Task: estimate the GGA-PBE result for ordered Zr0.5Ti0.5O2 (I-4m2) (+1.5% biaxial strain in the (001) plane).
Answer: cell volume per atom 13.3 Å³/atom

Q: What does Tersoff (force field) give for alpha-quartz SiO2 (P3221) (+1.5% biaxial strain in the (11-20) plane)?
A: The cell volume per atom is 14.0 Å³/atom.
As measured, unstrained SiO2 (P3221) has a volume of 12.54 Å³/atom (diffraction).

Q: What does PET-OMAD-S (machine-learned potential) give for Ca2SnSb (Amm2)?
A: The cell volume per atom is 28.8 Å³/atom.

Task: estimate the MACE-MPA-0 (machine-learned potential) result for Pb2HfRuO6 (P4/mmm).
Answer: cell volume per atom 13.7 Å³/atom

Task: estimate the PET-OMAD-S (machine-learned potential) result for NbMoN2 (P-3m1) (+3% biaxial strain in the (11-20) plane).
Answer: cell volume per atom 10.6 Å³/atom

Task: estimate the SevenNet-0+D3(BJ) (machine-learned potential) result for HfSnPtSe6 (P3m1).
Answer: cell volume per atom 23.5 Å³/atom

Task: estimate the LDA result for LaYCu2Sb4 (P4mm) (+2.4% uniaxial strain along [100]).
Answer: cell volume per atom 22.8 Å³/atom

Task: estimate the WC result for CuAl3 (Cmmm).
Answer: cell volume per atom 14.7 Å³/atom

Task: estimate the SevenNet-l3i5 (machine-learned potential) result for CdAg (Pm-3m).
Answer: cell volume per atom 19.6 Å³/atom
As measured, it has a volume of 18.46 Å³/atom (diffraction).

Task: estimate the GGA-PBEsol result for TaPtAl2 (Pmc21) (+2% uniaxial strain along [001]).
Answer: cell volume per atom 15.7 Å³/atom

Task: estimate the MACE-MPA-0+D3(BJ) (machine-learned potential) result for GaS (P-6m2).
Answer: cell volume per atom 22.1 Å³/atom
In the lab, GaS (P63/mmc) shows a volume of 21.57 Å³/atom (diffraction).

Q: What does PET-OMAD-S (machine-learned potential) give for ZrSi2O6 (C222) (at 3 GPa)?
A: The cell volume per atom is 16.6 Å³/atom.

Q: What does GFN1-xTB (tight binding) give for ordered MoS1.5Se0.5 (P3m1) (+1% uniaxial strain along [1-100]) (remark: doubtful: it relaxed to a cell whose proportions differ from the given one's by over 8%)?
A: The cell volume per atom is 18.6 Å³/atom.

Q: What does SevenNet-0 (machine-learned potential) give for MgB2SnO6 (R-3)?
A: The cell volume per atom is 10.0 Å³/atom.
Experimentally, MgB2SnO6 (R-3) has a volume of 9.55 Å³/atom (diffraction).

Q: What does PET-OMAD-S (machine-learned potential) give for Zr5Sn3Se (P63/mcm) (+1.6% biaxial strain in the (0001) plane)?
A: The cell volume per atom is 21.4 Å³/atom.

Task: estimate the PET-OMat-S (machine-learned potential) result for 10H-SiC (P3m1) (-3.6% uniaxial strain along [0001]).
Answer: cell volume per atom 10.2 Å³/atom
As measured, unstrained SiC (P3m1) has a volume of 10.34 Å³/atom (diffraction).

Q: What does GGA-PBEsol give for Sc5In2N7 (I4/mmm) (at 3 GPa)?
A: The cell volume per atom is 11.5 Å³/atom.

Task: estimate the CHGNet 0.3.0+D3(BJ) (machine-learned potential) result for LiScS2 (P3m1) (+1.5% biaxial strain in the (0001) plane).
Answer: cell volume per atom 20.5 Å³/atom

Q: What does GGA-PBE give for In4Ga2P5As (Pm)?
A: The cell volume per atom is 25.0 Å³/atom.

Q: What does r²SCAN give for TlAg3Se2 (C2/m)?
A: The cell volume per atom is 23.9 Å³/atom.

Task: estimate the r²SCAN result for cubic Li3Bi (Fm-3m).
Answer: cell volume per atom 19.0 Å³/atom

Task: estimate the MACE-MPA-0 (machine-learned potential) result for Sr2ZrRuO6 (I4/m) (+1% biaxial strain in the (001) plane).
Answer: cell volume per atom 13.7 Å³/atom

Q: What does GGA-PBE give for MnFeCo3Pd3 (P4mm)?
A: The cell volume per atom is 13.2 Å³/atom.

Task: estimate the GGA-PBE result for AlB2-type YB2 (P6/mmm) (+2.4% biaxial strain in the (0001) plane).
Answer: cell volume per atom 12.5 Å³/atom
In the lab, unstrained YB2 (P6/mmm) shows a volume of 12.12 Å³/atom (diffraction).

Q: What does LDA give for ordered Sc0.5In0.5N (P4/mmm)?
A: The cell volume per atom is 11.7 Å³/atom.

Q: What does r²SCAN give for Cd3SeTe2 (C222) (-3% biaxial strain in the (100) plane)?
A: The cell volume per atom is 28.7 Å³/atom.

Task: estimate the GGA-PBE result for V3NiAl2C (Fd-3m).
Answer: cell volume per atom 12.1 Å³/atom

Q: What does GGA-PBE give for BaNi5As3 (Cmcm)?
A: The cell volume per atom is 15.8 Å³/atom.

Q: What does GGA-PBE give for MgZnTe2 (P3m1)?
A: The cell volume per atom is 32.0 Å³/atom.

Q: What does LAK give for theta-TaN (P-6m2) (-1% biaxial strain in the (0001) plane)?
A: The cell volume per atom is 10.9 Å³/atom.
In experiments on unstrained TaN (P-6m2), the volume is 10.78 Å³/atom (diffraction).

Q: What does PBE+D3(BJ) give for ordered W0.75Mo0.25S2 (Imm2) (+1.5% biaxial strain in the (010) plane)?
A: The cell volume per atom is 17.8 Å³/atom.

Q: What does PET-OMAD-S+D3(BJ) (machine-learned potential) give for HfSnS4 (P-3m1) (+1.6% uniaxial strain along [11-20])?
A: The cell volume per atom is 20.9 Å³/atom.